Simulation summary

## LiClO4 in Pnma
DFT (PBE) results
theoretical band gap: 5.76 eV

## H3LiO6Se2 in Pc, monoclinic, at the r2SCAN geometry
TASK results
theoretical band gap: 5.51 eV
expt.: optical gap 4.9 eV (single crystal, 298 K, approximate value, optical absorption edge)

## Na3As-type Na3Sb, structure relaxed with r2SCAN+rVV10
r²SCAN0 results
theoretical band gap: 1.92 eV
expt.: band gap 1.1 eV (hexagonal, Na3As type, n-type)

## chlorargyrite (AgCl)
HSE06 hybrid DFT results
theoretical band gap: 2.43 eV
expt.: band gap 3.2 eV (rock-salt, 300 K, indirect)

## orthorhombic PdSe2, at the r2SCAN geometry
an optimally tuned hybrid with spin-orbit coupling results
theoretical band gap: 0.92 eV
expt.: band gap 0.49 eV (layered pentagonal, 300 K, photoconductor spectral response)

## LiPZn in F-43m, cubic, at the r2SCAN geometry
HLE17 results
theoretical band gap: 2.21 eV
expt.: band gap 2.04 eV (optical measurement at room temperature)

## α-FeP4, at the r2SCAN geometry
G0W0@PBE results
theoretical band gap: 1.14 eV
expt.: band gap 0.32 eV (monoclinic, 300 K, thermal gap, twice the resistivity activation energy, resistivity vs temperature)

## KNb3O8 in Cmcm
DFT (PBE) results
theoretical band gap: 2.66 eV
expt.: optical gap 3.06 eV (solid-state synthesis, photocatalyst powder)

## MnO3Si clinopyroxene
r²SCAN0 results
theoretical band gap: 5.47 eV

## As2O5 in P2_12_12_1, orthorhombic
optB86b-vdW results
theoretical band gap: 1.84 eV

## kesterite Cu2GeS4Zn
PBE0 results
theoretical band gap: 2.69 eV
expt.: optical gap 1.85 eV (kesterite, powder, 298 K, direct-transition Tauc plot, synthesized with 5% sulfur excess, diffuse reflectance)

## MgNb2O6 in Pbcn
B3LYP results
theoretical band gap: 5.49 eV
expt.: optical gap 4.2 eV (single crystal, 15 K, optical absorption edge)

## weissbergite (S2SbTl) in P-1, triclinic, structure relaxed with r2SCAN+rVV10
DD-RSH-CAM with spin-orbit coupling results
theoretical band gap: 1.85 eV
expt.: band gap 1.56 eV (300 K, indirect, reflectivity)

## ZrW2O8 in P213
r²SCANh results
theoretical band gap: 5.05 eV
expt.: band gap 4.0 eV (powder)

## KTaO3 in Pm-3m, on the r2SCAN structure
r²SCAN's gap plus its shift to 300 K, by r²SCAN's harmonic phonons, and in part a learned potential's expansion of a structure that it relaxed and DFT didn't results
theoretical band gap: 2.25 eV
expt.: band gap 3.5 eV (perovskite)

## AlCaN3Si in Cc, monoclinic, at the r2SCAN geometry
r²SCAN0 results
theoretical band gap: 5.77 eV
expt.: AlCaN3Si (alloy, Cmc21): band gap 5.0 eV